1. Ge2SiSn [Pmc2_1, #26]: DFT (PBEsol) lowest optical phonon at the zone centre (negative if imaginary) 40.13 cm⁻¹
2. orthorhombic tridymite (O2Si) [C222_1, #20]: DFT-LDA volume 15 Å³ per atom [experimental value: volume 15.08 Å³/atom (diffraction)]
3. CHf3N3Ti [Pmmm, #47]: DFT (PBEsol) density of states within about 0.2 eV of the Fermi level 0.353 states/eV per atom, shear modulus (Hill average) 190.3 GPa, Young's modulus (Hill average) 465.0 GPa, Poisson's ratio (Hill average) 0.222, longitudinal speed of sound in a polycrystal 6.690 km/s, transverse speed of sound in a polycrystal 4.000 km/s
4. AgCu2Sn2 [P-6m2, #187]: DFT (PBEsol) density of states within about 0.2 eV of the Fermi level 0.369 states/eV per atom, Drude plasma energy (mean over directions) 6.625 eV, Drude plasma energy (in the basal plane) 6.862 eV, Drude plasma energy (along c) 6.122 eV, resistivity times mean free path, ρλ (mean over directions) 10.87 10⁻¹⁶ Ω m², resistivity times mean free path, ρλ (in the basal plane) 10.56 10⁻¹⁶ Ω m²
5. AsLaORu [P4/nmm, #129]: r2SCAN+rVV10 formation energy -2.1 eV per atom
6. B2 CuPd [Pm-3m, #221], pressure: 4 GPa: DFT-LDA (remark: without LO-TO splitting) highest zone-center phonon frequency 239 cm⁻¹
7. C2N2Nb3Zr [P4/mmm, #123]: hybrid DFT (HSE06) volume 11 Å³ per atom
8. La4O12Si2Y [Cm, #8]: DFT (r2SCAN) density of states within about 0.4 eV of the Fermi level 0.566 states/eV per atom, highest zone-centre vibration of the computed cell 704.6 cm⁻¹